Calculations on CRe₂ in P6₃/mmc with the RPA on the bulk modulus (on r2SCAN's orbitals) yield a bulk modulus in the random-phase approximation of 403 GPa. In experiments on CRe2 (P63/mmc), the bulk modulus is 375 GPa (single crystal, single-crystal XRD under compression).